Computed values

## Co2PdSiO4 (Fmm2), -3% biaxial strain in the (001) plane
PBEsol results
volume per atom: 11.1 A^3/atom

## Sc6In2CN (P4/mmm)
r²SCAN results
volume per atom: 18.3 A^3/atom

## Li2PtCl6 (Fm-3m, no. 225)
OFR2 results
volume per atom: 23.0 A^3/atom

## LiH3O2 (C2/m, no. 12), (001) in-plane biaxial strain of +0.75%
PET-OMat-S+D3(BJ) (machine-learned potential) results
volume per atom: 7.4 A^3/atom
experimental value: unstrained LiH3O2 (C2/m): volume 7.59 Å³/atom (diffraction)

## ZrCuAl (Imma, no. 74)
MACE-MPA-0 (machine-learned potential) results
volume per atom: 16.3 A^3/atom

## Ba2SnIn (Cm), -1.5% uniaxial strain along [100]
r²SCAN results
volume per atom: 46.8 A^3/atom

## Ca3GeO5 (P-43m, no. 215), (001) in-plane biaxial strain of -1%
SevenNet-l3i5+D3(BJ) (machine-learned potential) results
volume per atom: 14.3 A^3/atom

## TiMnIrRu (P-43m, no. 215)
r²SCAN results
volume per atom: 14.3 A^3/atom

## NaCdI3 (R-3, no. 148), (0001) in-plane biaxial strain of +1%
r²SCAN results
volume per atom: 37.1 A^3/atom

## Ba2Cu2BiAs (P-6m2), at 1.5 GPa
r²SCAN results
volume per atom: 27.2 A^3/atom

## MgTa2Pt4Zn (R-3m, no. 166)
PBEsol results
volume per atom: 15.8 A^3/atom

## BaCu2InSe3S (Cm)
PET-MAD-S 1.6 (machine-learned potential) results
volume per atom: 24.7 A^3/atom

## Ru4ZnGa5 (P4/mmm)
r2SCAN+SOC results
volume per atom: 13.7 A^3/atom

## C3I3As3 (R-3c), at 3 GPa
LDA results
volume per atom: 24.1 A^3/atom

## Ti2NiSi2 (P4/mbm)
HSE06 results
volume per atom: 13.6 A^3/atom

## K2NbBr2I4 (I4/mmm)
PBEsol results
volume per atom: 35.9 A^3/atom

## Pd5Au2Cu (I4/mmm), +1.5% uniaxial strain along [100]
r²SCAN results
volume per atom: 15.3 A^3/atom

## Sc3Ni2Cd (P4/mmm, no. 123)
PET-OMat-S (machine-learned potential) results
volume per atom: 18.0 A^3/atom

## Xe (Im-3m, no. 229)
rVV10 results
volume per atom: 55.2 A^3/atom

## MnZnF4 (C2/c)
HSE06 results
volume per atom: 11.9 A^3/atom

## Y4AuCd (P4/mmm, no. 123)
PBEsol results
volume per atom: 26.3 A^3/atom

## CuAlSSe (I2_12_12_1, no. 24)
SevenNet-l3i5 (machine-learned potential) results
volume per atom: 20.4 A^3/atom

## MAX-phase Mo2GaC
PBEsol results
volume per atom: 13.0 A^3/atom

## Mg2Al2MnS6 (C2/m, no. 12)
MACE-MPA-0 (machine-learned potential) results
volume per atom: 18.1 A^3/atom